Computed values

formula  symmetry  case  theory  remark  result  observed
cubic NiAgRb2F6  Fm-3m, no. 225  -  MS1  doubtful: it includes the strain energy of another functional's geometry  formation energy -2.1 eV/atom  -
AlFe2B2 MAB phase  -  +3.6% uniaxial strain along [100], other dimensions held  r2SCAN meta-GGA  -  density of states within about 0.2 eV of the Fermi level 0.150 states/eV per atom; spin polarisation near the Fermi level 58.47 %; largest spin moment on one atom 1.621 μB; uniaxial stress, positive in tension 15.23 GPa  unstrained AlFe2B2 (orthorhombic AlFe2B2 type, Cmmm): ordered moment = 1 μB (powder, for Fe, magnetometry)
Pd6PbSb  P4/mmm  -  r2SCAN meta-GGA  -  formation energy -0.3 eV/atom  -
Ag4AlGa  Pmc21  -  r2SCAN meta-GGA  -  density 8.772 g/cm³; mean distance to the nearest neighbour 2.730 Å; lattice constant a 3.176 Å; lattice constant b 9.240 Å; lattice constant c 6.815 Å; mean distance from the Ag site to its first shell of neighbours 2.890 Å  -
monoclinic ordered Ga2.5Al0.5NAs2  Cm, no. 8  -3% uniaxial strain along [001]  r2SCAN meta-GGA  -  energy relative to the unstrained cell 8.349 meV/atom; uniaxial stress, positive in tension -4.935 GPa  -
monoclinic BiSb3S3Te3  Pm, no. 6  -  GW (G0W0@r²SCAN)  -  computed band gap 0.4 eV  -
YInCu2Te4  P2/m  -  HSE06 hybrid DFT  -  computed band gap 0.6 eV  -
trigonal InHgTeI  P3m1, no. 156  -  HSE06+D3  -  computed band gap 1.4 eV  -
tetragonal NiPt2Co3Pd2  I-4m2, no. 119  on the lattice of Fe2Co3Pt2Ni  HSE12  -  density of states within about 0.2 eV of the Fermi level 0.287 states/eV per atom; spin polarisation near the Fermi level -30.43 %; largest spin moment on one atom 2.427 μB  -
cubic MoHf6Si  Pm-3, no. 200  -  PET-OMAD-S (machine-learned potential)  -  volume 19 Å³/atom  -
trigonal AcLi3Sb2  P-3m1, no. 164  on the lattice of Li3AcBi2  HSE06 hybrid DFT  -  computed band gap 0.8 eV  -
rhombohedral ordered Hg0.5Cd0.5S  R3m, no. 160  -  PET-OMAD-S (machine-learned potential)  -  formation energy -0.4 eV/atom  -
Sr2Cu3O5  Immm  -0.75% biaxial strain in the (001) plane  r2SCAN meta-GGA  -  density of states within about 0.2 eV of the Fermi level 0.372 states/eV per atom; mean in-plane stress, positive in tension -1.676 GPa  -
orthorhombic NiBeMg5O8  Immm, no. 71  -  evGW@r²SCAN  -  computed band gap 5.2 eV  -
Ba2CaRuSe6  I4/m  -  SOGGA  -  magnetic moment 0.0 μB/atom  -
hexagonal Sb2O3  P6_3mc, no. 186  at 12 GPa  r2SCAN meta-GGA  -  hole mass (harmonic mean over directions) 0.821 m_e  -
monoclinic ordered Cs0.5Rb1.5CuSn  Pm, no. 6  +0.5% biaxial strain in the (010) plane  DFT (PBEsol)  -  volume 39 Å³/atom  -
monoclinic TiLi2Na2S2O2  C2/m, no. 12  at 4 GPa  HSE06 hybrid DFT  -  onset of strong absorption (10 per μm) 2.676 eV; reflectance at 589 nm 21.94 %; refractive index at 589 nm 2.734; extinction coefficient at 589 nm 0.262; refractive index at 193 nm 1.844; extinction coefficient at 193 nm 0.756  -
Pd3Au2Ga2  C2/m  -  r2SCAN meta-GGA  -  volume 16 Å³/atom  -
monoclinic NbTi2SiGe5  C2, no. 5  at 2 GPa  HSE06 hybrid DFT  -  density of states within about 0.2 eV of the Fermi level 0.253 states/eV per atom  -
tetragonal ordered Ti0.75Zr0.25O2  P-42m, no. 111  -  r2SCAN meta-GGA  -  lowest optical phonon at the zone centre (negative if imaginary) -173.5 cm⁻¹; mean electronic relative permittivity 6.492; long-wavelength refractive index (mean over directions) 2.548; birefringence (extraordinary less ordinary index) -0.321  -
orthorhombic ordered GaTe0.5Se0.5  Ima2, no. 46  -  GW (G0W0@HSE06)  -  computed smallest direct gap 0.655 eV  GaTe0.5Se0.5 (alloy, monoclinic, C2/m): band gap = 1.8 eV (nanostructure, photoluminescence)
AgInSe2  P42/m  -  HSE06 hybrid DFT  -  volume 38 Å³/atom  AgInSe2 (I-42d): volume = 27.00 Å³/atom (diffraction)
cubic Mn3MoSe4  P-43m, no. 215  -  rSCAN  doubtful  density of states within about 0.2 eV of the Fermi level 0.612 states/eV per atom; spin polarisation near the Fermi level -100 %; largest spin moment on one atom 4.061 μB  -
triclinic C8H8OSe2  P-1, no. 2  at 0.5 GPa  r²SCAN+rVV10  doubtful  electron effective mass 4.33 m_e  -
GaAlBP3  Cm  -  HSE03  -  computed smallest direct gap 1.711 eV; hole mass (harmonic mean over directions) 0.292 m_e  -
orthorhombic Sc4P3S  Cmmm, no. 65  -0.8% biaxial strain in the (100) plane  DFT (PBEsol)  -  density of states within about 0.2 eV of the Fermi level 0.210 states/eV per atom; energy relative to the unstrained cell 1.668 meV/atom; mean in-plane stress, positive in tension -1.805 GPa  -
tetragonal ScLuSb  I4/mmm, no. 139  -  LDA (VWN)  -  density of states within about 0.2 eV of the Fermi level 1.287 states/eV per atom  -
α-SnSe  Pnma, no. 62  +0.75% uniaxial strain along [001]  rev-vdW-DF2  -  hole mass (harmonic mean over directions) 0.264 m_e; energy relative to the unstrained cell 0.086 meV/atom; uniaxial stress, positive in tension 0.162 GPa  unstrained SnSe (orthorhombic, Pnma): hole mass = 0.15 m_e (density-of-states)
tetragonal Al2CuIr4Mn  P4/mmm, no. 123  -  PET-OMat-S (machine-learned potential)  -  bulk modulus 225 GPa  -
orthorhombic Zn2CuBa  Cmcm, no. 63  -  MS1  -  density of states within about 0.2 eV of the Fermi level 0.481 states/eV per atom  -
La2YIn3S6  C2/m  +2.25% biaxial strain in the (010) plane  DFT (PBEsol)  -  volume 27 Å³/atom  -